LDA run on quartz-type GeO2 finished: volume = 13 Å³ per atom; vs expt.: volume 13.54 Å³/atom (298 K, diffraction)
revPBE run on monoclinic GaAlO3 (space group P2_1), -0.75% uniaxial strain along [100] finished: calculated band gap = 3.6 eV; vs expt.: GaAlO3 (alloy, R-3c): band gap 6.45 eV (film, XPS energy-loss onset)
PBE run on tetragonal ordered Hf0.5Zr0.5S2 (space group I4_1/a) finished: formation energy = -1.3 eV per atom
HSE06@PBE run on monoclinic ordered Ge0.5Si0.5O2 (space group P2/c) finished: calculated smallest direct gap = 4.736 eV
r2SCAN run on hexagonal MoSeTe (space group P-6m2), +2% biaxial strain in the (0001) plane, other dimensions held finished: calculated band gap = 0.4 eV
r2SCAN run on monoclinic ordered Ge0.25Si0.75C (space group Cm) finished: calculated band gap = 0.0 eV
PET-OMAD-S+D3(BJ) (machine-learned potential) run on orthorhombic ordered In0.5Ga0.5P (space group Fdd2) finished: volume = 22 Å³ per atom
PBE run on cubic FeCuIr4Se8 (space group F-43m), -0.5% uniaxial strain along [001] (remark: not the ground state) finished: calculated band gap = 0.0 eV
r2SCAN run on orthorhombic Pb2ZrSnO6 (space group Pmm2) finished: formation energy = -2.2 eV per atom
PBE run on trigonal Hf3NbFe8 (space group P3m1), spins ferromagnetic finished: lattice constant a = 4.919 Å, lattice constant c = 8.004 Å, density = 10.64 g/cm³, mean distance to the nearest neighbour = 2.580 Å
SevenNet-0 (machine-learned potential) run on orthorhombic Pb2Hg2SeSTe2 (space group Pmm2) (remark: without LO-TO splitting) finished: highest zone-center phonon = 188 cm⁻¹
r²SCAN+rVV10 run on monoclinic ordered Sc2Se0.5Te2.5 (space group Cm), at 4 GPa finished: calculated band gap = 0.3 eV
LDA run on Bi2Te3-type In2Te3 finished: volume = 29 Å³ per atom; vs expt.: In2Te3 (F-43m): volume 35.18 Å³/atom (diffraction)
PBEsol run on rhombohedral Al2S3 (space group R-3c), +3% biaxial strain in the (0001) plane, other dimensions held finished: calculated band gap = 2.4 eV; vs expt.: unstrained Al2S3 (P61): band gap 4.1 eV
EAM (force field) run on tetragonal TiTa3Co8 (space group P-4m2), -3% biaxial strain in the (001) plane finished: volume = 13 Å³ per atom
PBEsol run on AlB2-type WB2 finished: density of states within about 0.2 eV of the Fermi level = 0.453 states/eV per atom, mean Fermi velocity = 7.450 10⁵ m/s, shear modulus (Hill average) = 156.6 GPa, Young's modulus (Hill average) = 407.6 GPa, elastic constant C11 = 625.7 GPa, elastic constant C12 = 157.0 GPa
PBE run on cubic LiSrIn3P4 (space group P-43m) (remark: without LO-TO splitting) finished: highest zone-center phonon = 376 cm⁻¹
LDA run on hexagonal ordered Si0.5Ge0.5 (space group P6_3mc), -4.5% biaxial strain in the (0001) plane finished: lowest optical phonon at the zone centre (negative if imaginary) = 52.44 cm⁻¹
PBE run on cubic HfTi4Fe24 (space group I-43m) finished: volume = 12 Å³ per atom
MEAM (force field) run on MgAl (space group R-3m), -1% uniaxial strain along [1-100] finished: volume = 20 Å³ per atom
PET-MAD-S 1.6 (machine-learned potential) run on monoclinic ScRh6C2Se2 (space group Pm) finished: volume = 14 Å³ per atom
PBEsol run on tetragonal RuNiSi4 (space group P4/mmm), -1.5% biaxial strain in the (110) plane finished: density of states within about 0.2 eV of the Fermi level = 0.373 states/eV per atom
PBE run on orthorhombic Pb3GeSn2 (space group Imm2) finished: density of states within about 0.2 eV of the Fermi level = 0.255 states/eV per atom
r2SCAN run on trigonal Ni3CoAl6 (space group P3m1), on the lattice of Ru3CoAl6 finished: density of states within about 0.2 eV of the Fermi level = 0.410 states/eV per atom
PBE run on CoCu (space group P-6m2) finished: elastic constant C12 = 150.3 GPa, elastic constant C13 = 85.71 GPa, elastic constant C33 = 279.5 GPa, elastic constant C44 = 45.05 GPa, largest spin moment on one atom = 1.608 μB, Drude plasma energy (mean over directions) = 6.379 eV
PBE run on orthorhombic Cr2MoO9 (space group Cmmm), on the lattice of W2MoO9 finished: magnetic moment = 0.0 μB per atom
MACE-MPA-0 (machine-learned potential) run on orthorhombic In4PbI6 (space group Pbam) finished: volume = 42 Å³ per atom
PBEsol run on orthorhombic Hf3SnO8 (space group Amm2) finished: hole mass (harmonic mean over directions) = 1.465 m_e
PBE+D3 run on alpha-SnO, -2.25% biaxial strain in the (001) plane finished: density of states within about 0.2 eV of the Fermi level = 0.038 states/eV per atom, energy relative to the unstrained cell = 9.613 meV/atom, mean in-plane stress, positive in tension = -3.771 GPa
WC run on GaP (space group P-6m2) finished: density of states within about 0.2 eV of the Fermi level = 0.403 states/eV per atom
PBEsol run on stannite-type Cu2CdSnSe4, +1% uniaxial strain along [110] finished: calculated band gap = 0.0 eV; vs expt.: unstrained Cu2CdSnSe4 (I-42m): band gap 0.89 eV
r2SCAN run on LaH2F (space group P6/mmm) finished: bulk modulus = 58 GPa